Simulation summary

| Crystal | Space group | Case | Method | Computed electronic band gap [eV] | lab value |
|---|---|---|---|---|---|
| NbTaSc2Se6 | R3, no. 146 | P = 2 GPa | DFT (PBE) | 0.00 | - |
| rutile VO2 | - | [001] axis strained uniaxially by +1% | PW91 | 0.00 | unstrained VO2 (phase not stated): band gap = 0.6 eV (insulating phase) |
| Ga4SnSe7 | Pc, no. 7 | [001] axis strained uniaxially by -0.5% | HSE06@PBE | 2.45 | unstrained Ga4SnSe7 (Pc): band gap = 2.55 eV |
| BiVO4 | P4/nbm | - | B3LYP | 2.62 | - |
| Li2AgNaH8N4 | C2, no. 5 | [001] axis strained uniaxially by +3.6% | vdW-DF2 | 2.30 | - |
| cubic PbTiO3 | Pm-3m | - | LDA+U | 1.88 | - |
| ZrHfBa2O6 | Fm-3m, no. 225 | P = 3 GPa | DFT (LDA) | 3.37 | - |
| rutile SnO2 | P42/mnm, no. 136 | - | GW (G0W0@PBE) | 1.91 | band gap = 3.8 eV (rutile, powder, UV-vis-NIR diffuse reflectance) |